First-principles data

When MgO is calculated with HSE06@PBE, the calculated widest gap near the Fermi level is 6.243 eV and the calculated gap between filled and empty levels is 6.243 eV. When MgO (Fm-3m) is measured, the band gap is 7.8 eV (magnesia).

When MnAl$_2$O$_4$ spinel (space group Fd-3m) is calculated with PBE, the calculated widest gap near the Fermi level is 2.299 eV and the calculated gap between filled and empty levels is 2.299 eV.

We ran RPBE on ordered Cd$_{0.5}$Zn$_{0.5}$Se (space group R3m) and found that its calculated widest gap near the Fermi level is 0.777 eV and its calculated gap between filled and empty levels is 0.777 eV. Measurements on Cd0.5Zn0.5Se (alloy, F-43m) find a band gap of 2.1 eV (experimental value quoted from Adachi's 2009 compilation).

When AlN is calculated with HSEsol, the calculated widest gap near the Fermi level is 5.336 eV and the calculated gap between filled and empty levels is 5.336 eV. As measured, it has a band gap of 6.2 eV (2H, 300 K).

When Ga$_5$AlAs$_6$ (space group Cm) is calculated with PBE+D3(BJ), the calculated widest gap near the Fermi level is 0.566 eV and the calculated gap between filled and empty levels is 0.566 eV.

When WMoSe$_3$Te (space group P3m1) is calculated with HSEsol, the calculated widest gap near the Fermi level is 1.085 eV and the calculated gap between filled and empty levels is 1.085 eV.

We ran PBE on iodine replacing tellurium in CdTe (1 in 16) (remark: doubtful) and found that its calculated widest gap near the Fermi level is 0.721 eV. Experimentally, undoped CdTe (zinc blende, F-43m) has a band gap of 1.5 eV.

We ran r²SCAN+rVV10 on V substituting for Mo (site 1 of 2) in CaPbMo2O8 (space group I-4) (1 in 4) and found that its calculated widest gap near the Fermi level is 2.342 eV and its calculated gap between filled and empty levels is 0.000 eV.